Calculated properties

Mg2SiGeN4 (space group Pc, monoclinic), (010) in-plane biaxial strain of +1.5%, no out-of-plane cell relaxation | HSE06@PBE | calculated bandgap energy: 4.57 eV
CrWTaC (space group P-3m1, trigonal), P-3m1 atomic arrangement with 0% mixed pairs | WC | calculated bandgap energy: 0.00 eV
SiGe (space group R3m, rhombohedral) | HSE06 | calculated bandgap energy: 1.06 eV; vs experimental value: Si0.5Ge0.5 (alloy, amorphous): optical gap 1.45 eV (film, hydrogenated a-Si,Ge:H, about 50 at.% Ge, glow discharge, Tauc plot)
antifluorite Rb2S | GW (G₀W₀@LDA) | calculated bandgap energy: 3.48 eV
chalcopyrite InCuSe2, -1% uniaxial deformation along [001] | r2SCAN (remark: doubtful: so small a gap may close between the k-points) | calculated bandgap energy: 0.02 eV; vs experimental value: unstrained InCuSe2 (chalcopyrite, I-42d): band gap 1.02 eV (approximate)
CaPbNb2O6 (space group Amm2), -4.5% uniaxial strain along [100] | PBEsol | calculated bandgap energy: 0.00 eV
BiTeCl (space group P63mc), -1% biaxial strain in the (0001) plane | PBE+D3(BJ) | calculated bandgap energy: 1.28 eV; vs experimental value: unstrained BiTeCl (polar hexagonal layered, P63mc): band gap 0.7 eV (optical spectroscopy)
FeO (space group Fm-3m, cubic) | revPBE | calculated bandgap energy: 0.00 eV
vacancy-ordered double perovskite Rb2TeCl6, -3.6% equibiaxial strain in (001) | GW (G₀W₀@PBE) | calculated bandgap energy: 4.15 eV; vs experimental value: unstrained Rb2TeCl6 (Fm-3m): optical gap 2.38 eV (300 K, diffuse reflectance)
Co2RhPt (space group P2/m, monoclinic) | r2SCAN | calculated bandgap energy: 0.00 eV
half-Heusler CoTiSb (space group F-43m, cubic), pressurized to 6 GPa | HSE06 | calculated bandgap energy: 1.48 eV
MnFe2Co (space group Cmmm), +3% biaxial strain in the (100) plane | PBEsol | calculated bandgap energy: 0.00 eV